{"formula": "thallium cadmium fluoride Tl4CdF6", "sg": "I4/mmm, #139", "xc": "HSEsol", "computed band gap [eV]": 3.7}
{"formula": "sodium iron tin sulfide Na2FeSnS4", "sg": "I-4, #82", "xc": "DFT (r2SCAN)", "computed band gap [eV]": 0.7, "lab value": "NaSn0.5Fe0.5S2 (alloy, trigonal, R-3m): band gap 1.5 eV (powder)"}
{"formula": "Ba2Fe2O5", "sg": "C2", "xc": "r2SCANh", "computed band gap [eV]": 3.6}
{"formula": "CsHgOBr", "sg": "Cmcm, #63", "xc": "DD-r2SCANH with spin-orbit coupling", "computed band gap [eV]": 4.8}
{"formula": "LiCuBeS2", "sg": "Fdd2", "xc": "r2SCANh", "computed band gap [eV]": 2.9}
{"formula": "lithium ruthenium oxide Li3RuO3", "sg": "P1, #1", "xc": "hybrid DFT (HSE06)", "computed band gap [eV]": 1.8}
{"formula": "Ta3SI7", "sg": "Cm, #8", "xc": "DD-r2SCANH with spin-orbit coupling", "computed band gap [eV]": 1.4}
{"formula": "cesium iron fluoride CsFeF4", "sg": "I4_1/a, #88", "xc": "r2SCAN+U", "computed band gap [eV]": 4.5}
{"formula": "Cs2ZnSiO4", "sg": "Cmc2_1, #36", "xc": "hybrid DFT (HSE06)", "computed band gap [eV]": 5.2}
{"formula": "Na3PS4", "sg": "I-43m", "xc": "hybrid DFT (HSE06)", "computed band gap [eV]": 3.5, "lab value": "Na3PS4 (P-421c): band gap 4.05 eV (powder, UV-vis diffuse reflectance)"}
{"formula": "La4InI5", "sg": "C2/m", "xc": "hybrid DFT (HSE06)", "computed band gap [eV]": 0.0}
{"formula": "zinc iridium fluoride ZnIrF7", "sg": "P-1, #2", "xc": "DFT (r2SCAN)", "computed band gap [eV]": 0.8}
{"formula": "chromium fluoride Cr3F7", "sg": "C2/m, #12", "xc": "r2SCAN+U", "computed band gap [eV]": 2.0}
{"formula": "manganese vanadium fluoride Mn2VF6", "sg": "P4_2/mnm, #136", "xc": "DFT (r2SCAN)", "computed band gap [eV]": 1.5}
{"formula": "Tb2ThC2F2", "sg": "R-3m", "xc": "DFT (r2SCAN)", "remark": "4f levels left out", "computed band gap [eV]": 0.1}
{"formula": "CsRbMg2F6", "sg": "Fm-3m", "xc": "hybrid DFT (HSE06)", "computed band gap [eV]": 9.0}
{"formula": "ordered In0.5Al0.5Te", "sg": "I4/mcm, #140", "xc": "hybrid DFT (HSE06)", "computed band gap [eV]": 0.3}
{"formula": "ordered Mg2.5Zn0.5As2", "sg": "P3m1, #156", "xc": "hybrid DFT (HSE06)", "computed band gap [eV]": 1.2}
{"formula": "RbPbF3", "sg": "R-3", "xc": "hybrid DFT (HSE06)", "computed band gap [eV]": 5.5}
{"formula": "sodium strontium yttrium selenide NaSr2YSe4", "sg": "Cmmm, #65", "xc": "DFT (r2SCAN)", "computed band gap [eV]": 2.5}
{"formula": "potassium thallium uranium oxide KTlU2O6", "sg": "Fm-3m, #225", "xc": "DFT (r2SCAN)", "computed band gap [eV]": 1.6}
{"formula": "nickel beryllium silicide NiBe2Si", "sg": "I4/mmm, #139", "xc": "DFT (r2SCAN)", "computed band gap [eV]": 0.0}
{"formula": "lithium copper oxide LiCu2O2", "sg": "Pnma, #62", "xc": "DFT (r2SCAN)", "computed band gap [eV]": 0.7}
{"formula": "rubidium niobium sulfide Rb3NbS4", "sg": "I-43m, #217", "xc": "hybrid DFT (HSE06)", "computed band gap [eV]": 3.2}
{"formula": "Zr2O3Te", "sg": "P4/nmm", "xc": "hybrid DFT (HSE06)", "computed band gap [eV]": 1.5}
{"formula": "Sr2C2S", "sg": "Cmme, #67", "case": "start: HSE06", "xc": "GW (G0W0@HSE06)", "computed band gap [eV]": 4.1}
{"formula": "aluminum antimonide AlSb", "xc": "hybrid DFT (HSE06)", "computed band gap [eV]": 1.8, "lab value": "band gap 1.65 eV (indirect)"}
{"formula": "potassium cobalt oxide K2CoO3", "sg": "C2/m, #12", "xc": "DFT (r2SCAN)", "computed band gap [eV]": 1.3}
{"formula": "niobium manganese gallium germanide NbMn6Ga2Ge4", "sg": "P6/mmm, #191", "xc": "DFT (PBE)", "computed band gap [eV]": 0.0}
{"formula": "lutetium copper sulfide LuCuS2", "sg": "R-3m, #166", "xc": "HSEsol", "computed band gap [eV]": 2.3}
{"formula": "Mg2PN3", "sg": "Cmc21", "xc": "hybrid DFT (HSE06)", "computed band gap [eV]": 5.1, "lab value": "band gap 5.0 eV (powder, diffuse reflectance)"}
{"formula": "Yb2ScTaO6", "sg": "Fm-3m", "xc": "hybrid DFT (HSE06)", "computed band gap [eV]": 2.4}